According to LDA+SOC, tantalum molybdenum sulfide (TaMoS4) (P-6m2, hexagonal) has a density of states within about 0.2 eV of the Fermi level of 0.377 states/eV per atom.
According to DFT-PBEsol, Nb3WC2 (Cm) has a density of states within about 0.2 eV of the Fermi level of 0.390 states/eV per atom.
At the r2SCAN+SOC level, zinc-blende NW shows a density of states within about 0.2 eV of the Fermi level of 0.934 states/eV per atom and an energy relative to the WC type structure of 323.6 meV/atom.
At the DFT-PBE level, Ce2RuAlO6 (P4/mmm) shows a density of states within about 0.2 eV of the Fermi level of 1.275 states/eV per atom, a spin polarisation near the Fermi level of 79.87 % and a largest spin moment on one atom of 0.824 μB.
According to DFT-PBE, scandium tantalum indium carbide (ScTaInC) (P63mc, hexagonal) (-1.6% biaxial strain in the (0001) plane) has a density of states within about 0.2 eV of the Fermi level of 0.299 states/eV per atom.
At the LDA+SOC level, zinc bismuth bromide (Zn2BiBr) (R-3m, rhombohedral) (at 2 GPa) shows a density of states within about 0.2 eV of the Fermi level of 0.393 states/eV per atom and a mean Fermi velocity of 5.911 10⁵ m/s.
According to DFT (r2SCAN), S3TaTeW (P3m1, trigonal) has a density of states within about 0.2 eV of the Fermi level of 0.410 states/eV per atom.
According to rev-vdW-DF2, ReS3SeSn (P3m1, trigonal) has a density of states within about 0.2 eV of the Fermi level of 0.429 states/eV per atom.
In the lab, NbC (Fm-3m) shows a shear modulus of 188 GPa (B1, 300 K), a Young's modulus of 580 GPa, a C11 of 620 GPa (rock salt, single crystal) and a C12 of 200 GPa (rock salt, single crystal). At the DFT (LDA) level, rock-salt NbC (Fm-3m) shows a density of states within about 0.2 eV of the Fermi level of 0.354 states/eV per atom, a mean Fermi velocity of 8.301 10⁵ m/s, a shear modulus (Hill average) of 223.9 GPa, a Young's modulus (Hill average) of 549.5 GPa, an elastic constant C11 of 753.4 GPa and an elastic constant C12 of 126.9 GPa.
According to revPBE, MoN (P63/mmc) (+1.6% biaxial strain in the (0001) plane) has a density of states within about 0.2 eV of the Fermi level of 0.394 states/eV per atom.
At the DFT (r2SCAN) level, sodium antimonide (Na3Sb) (Pmm2, orthorhombic) (+2.4% uniaxial strain along [010], other dimensions held) (remark: doubtful) shows a density of states within about 0.2 eV of the Fermi level of 0.208 states/eV per atom, a mean Fermi velocity of 7.035 10⁵ m/s and an energy relative to the unstrained cell of 2.931 meV/atom.
At the DFT-PBEsol level, L12 Pt3Zn (Pm-3m) shows a density of states within about 0.2 eV of the Fermi level of 0.850 states/eV per atom, a mean Fermi velocity of 4.479 10⁵ m/s, a shear modulus (Hill average) of 82.05 GPa, a Young's modulus (Hill average) of 221.6 GPa, an elastic constant C11 of 315.8 GPa and an elastic constant C12 of 211.9 GPa.
According to DFT-PBE, vanadium chromium nitride (VCr2N3) (R32, rhombohedral) (on the lattice of VW2N3) has a density of states within about 0.2 eV of the Fermi level of 0.568 states/eV per atom, a spin polarisation near the Fermi level of 48.22 %, a largest spin moment on one atom of 0.947 μB, a Drude plasma energy (mean over directions) of 2.763 eV, a Drude plasma energy (in the basal plane) of 2.700 eV and a Drude plasma energy (along c) of 2.885 eV.
According to rSCAN, lithium gold germanide (Li2AuGe) (F-43m, cubic) (+1.6% uniaxial strain along [001], other dimensions held) has a density of states within about 0.2 eV of the Fermi level of 0.251 states/eV per atom and a mean Fermi velocity of 9.938 10⁵ m/s.
According to DFT-PBE, intermetallic MgLa6Al (P4/mmm, tetragonal) has a density of states within about 0.2 eV of the Fermi level of 1.281 states/eV per atom.
According to SCAN, AsBiGa2 (P-4m2, tetragonal) (at 1 GPa) (remark: doubtful: the cells may differ in a second way, such as a distortion that only some of them made, so their differences needn't come from the stated change) has a density of states within about 0.2 eV of the Fermi level of 0.383 states/eV per atom and a mean Fermi velocity of 10.85 10⁵ m/s.
At the DFT-PBE level, Ni2GeSi (P21/m) shows a density of states within about 0.2 eV of the Fermi level of 0.316 states/eV per atom.
Measurements on Mn3Ge (hexagonal, breathing kagome, P63/mmc) find an ordered moment of 2.2 μB (for Mn, 10 K, polarized neutron diffraction). According to DFT-PBEsol, manganese germanide (Mn3Ge) (Pm-3m, cubic) has a density of states within about 0.2 eV of the Fermi level of 1.121 states/eV per atom, a mean Fermi velocity of 1.905 10⁵ m/s, a spin polarisation near the Fermi level of 61.98 %, a largest spin moment on one atom of 1.678 μB and an energy relative to the P63/mmc structure of 22.42 meV/atom.
According to DFT (r2SCAN), L12 La3In (Pm-3m) (-2% biaxial strain in the (110) plane) has a density of states within about 0.2 eV of the Fermi level of 1.327 states/eV per atom, an energy relative to the unstrained cell of 5.831 meV/atom and a mean in-plane stress, positive in tension of -1.549 GPa.
At the DFT (LDA) level, B1 SSc shows a density of states within about 0.2 eV of the Fermi level of 0.509 states/eV per atom and a mean Fermi velocity of 7.472 10⁵ m/s.
According to DFT-PBE, intermetallic NbWMo2 (Cmm2, orthorhombic) (-3% uniaxial strain along [100]) has a density of states within about 0.2 eV of the Fermi level of 0.483 states/eV per atom, a mean Fermi velocity of 7.100 10⁵ m/s, an energy relative to the unstrained cell of 18.44 meV/atom and a uniaxial stress, positive in tension of -11.91 GPa.
According to DFT-PBEsol, PbSn (R-3m) has a density of states within about 0.2 eV of the Fermi level of 0.519 states/eV per atom and a mean Fermi velocity of 13.26 10⁵ m/s.
At the PBE+D3(BJ) level, Sn3Se4Te2 (P-3m1) (+2% biaxial strain in the (0001) plane, other dimensions held) (remark: doubtful: the k-mesh, or the interpolation on it, may be too coarse) shows a density of states within about 0.2 eV of the Fermi level of 0.246 states/eV per atom.
At the DFT (r2SCAN) level, D022 Al3Ta (+2% uniaxial strain along [001], other dimensions held) shows a density of states within about 0.2 eV of the Fermi level of 0.145 states/eV per atom.